Calculated properties

Q: What does r2SCAN give for the (210) facet of GaIrW (space group F-43m)?
A: The surface energy per unit area is 2.51 J/m^2.

Q: What does r2SCAN+rVV10 give for Ga$_{20}$Au$_{11}$K (space group P-3m1)?
A: The magnetic moment is 0.00 μ_B/atom.

Q: What does r2SCAN+rVV10 give for Pr4As3 (space group I-43d)?
A: The formation energy from the elements is -1.49 eV per atom.

Task: estimate the PBEsol, harmonic result for beta-lithium metatitanate (space group C2/c).
Answer: minimum PBEsol ω$_{opt}$ at Γ (< 0 if imaginary) 71 cm-1, highest Γ-point phonon frequency without LO-TO splitting (PBEsol) 714 cm-1, minimum phonon wavenumber over wave vectors that double the unit cell (DFT-PBEsol, negative when imaginary) 63 cm-1, largest imaginary phonon frequency from PBEsol (shown as negative, 0 if none) 0 cm-1, PBEsol highest phonon frequency ω$_{max}$ 751 cm-1 and average phonon frequency (PBEsol) 380 cm-1

Task: estimate the anisotropic Eliashberg theory in r2SCAN result for MoScC$_2$ (space group P6$_3$/mmc).
Answer: anisotropic Eliashberg T$_c$ (r2SCAN) 51.3 K

Task: estimate the r2SCAN+U result for VLuO$_3$ perovskite.
Answer: theoretical density 8.31 g cm⁻³ and ΔE vs. competing phases -21 meV atom⁻¹

Q: What does r2SCAN+rVV10 give for the (201) facet of PtSiS$_3$ (space group C2/m)?
A: The surface energy per unit area is 0.19 J/m^2.

Task: estimate the HSE06+D3 result for silver gallium ditelluride (space group R3m).
Answer: mean atomic volume 26.3 Å3/atom
In the lab, AgGaTe2 (I-42d) shows a volume of 29.51 Å³/atom (diffraction).

Q: What does Boltzmann equation in r2SCAN give for HgCdTe2 (space group R3m)?
A: The BTE-calculated mean phonon thermal conductivity κ$_{ph}$ at 300 K using the r²SCAN functional is 1.37 W/mK, the minimum principal component of κ$_{ph}$(300 K) from the BTE at the r²SCAN level is 1.25 W/mK, the max-to-min anisotropy ratio of the phonon thermal conductivity at 300 K from r²SCAN BTE calculations is 1.15, the mean ratio of phonon line width to phonon frequency at 300 K (DFT-BTE, r2SCAN) is 5.30 % and the off-diagonal fraction κ$_{OD}$/κ$_L$ at 300 K (BTE, r2SCAN) is 5.00 %.

Task: estimate the r2SCAN result for BaScSb2 (space group P21/c).
Answer: current spin polarisation (positive for majority spin) 0.00 %, minimum plasma energy ħω_p over all directions 0.49 eV, ħω_p,max (r2SCAN) 3.22 eV, resistivity scaling figure of merit ρ$_0$ × λ 72.6 10⁻¹⁶ Ω m², ρλ along the best axis 32.6 10⁻¹⁶ Ω m² and worst-axis ρλ product 551.3 10⁻¹⁶ Ω m²

Q: What does PBEsol give for CuBeAuSiTe₄ (space group I4̄, #82) (temperature: 300)?
A: The κ$_L$ along the c axis at 300 K from the phonon BTE with PBEsol is 1.94 W/mK.

Q: What does r2SCAN give for the (111) surface of Ta2Nb4PtAl (space group Pmmm)?
A: The vacuum work function is 3.98 eV.

Q: What does r2SCAN give for ZnIn3N4 (space group P-43m)?
A: The mean atomic volume is 14.7 Å3/atom.

Q: What does r2SCAN+rVV10 give for Y$_2$SrTe$_3$ (space group Immm)?
A: The computed VBM–CBM gap is 0.00 eV.

Task: estimate the r2SCAN+rVV10 result for Ga$_2$BeGeP$_4$ (space group I-42m).
Answer: elastic shear modulus 63 GPa and Young's modulus (Y) 154 GPa

Q: What does r2SCAN+U give for CrBeP$_2$O$_7$ (space group P2$_1$) (remark: the magnetic order is undecided)?
A: The maximum local magnetic moment is 3.10 μB, the volume magnetization μ$_{0M}$ is 0.36 T and the energy of the lowest non-ferromagnetic order relative to the ferromagnetic state is 0.0 meV per magnetic atom.

Task: estimate the r2SCAN+U, of the electrons alone, at long wavelengths result for W$_3$Si$_2$O$_{13}$ (space group P31m).
Answer: linear birefringence 0.089 and refractive index (RI) 1.936

Task: estimate the r2SCAN+U result for trilayer nickelate La-438.
Answer: mean atomic volume 13.9 Å3/atom
Measurements on it find a volume of 13.72 Å³/atom (diffraction).

Task: estimate the r2SCAN result for SnTiPb$_2$O$_6$ (space group R3).
Answer: magnetic moment 0.00 μ_B/atom

Q: What does anisotropic Eliashberg theory in r2SCAN give for dititanium carbide (space group R-3m) (spin-orbit: if heavy)?
A: The r2SCAN superconducting critical temperature from the anisotropic Eliashberg equations with any spin–orbit coupling (SOC) correction applied is 0.6 K.

Q: What does r2SCAN+rVV10 give for the (100) facet of Bi$_2$OF$_4$ (space group P2$_1$/m)?
A: The surface energy per unit area is 0.19 J/m^2.

Task: estimate the r2SCAN result for Au5Sn6 (space group C2/m).
Answer: theoretical density 10.23 g cm⁻³, ΔE vs. competing phases 76 meV atom⁻¹, atomisation energy per atom 3.38 eV per atom and Fermi-level density of states 0.41 per eV per atom

Q: What does r2SCAN give for the (130) surface of Tm2HfN3 (space group Immm)?
A: The surface energy per unit area is 1.45 J/m^2.

Q: What does r2SCAN give for Zn2AlSbS2 (space group Cmc21)?
A: The theoretical density is 4.23 g cm⁻³, the ΔE vs. competing phases is 37 meV atom⁻¹ and the atomisation energy per atom is 3.21 eV per atom.